Crystal & Case & measured & Functional & Average volume per atom [Å^3/atom] \\
\hline
body-centered cubic Na & under 4 GPa pressure & Na (Im-3m) at ambient pressure: volume = 39.49 Å³/atom (293 K, diffraction) & PW91 & 27.4 \\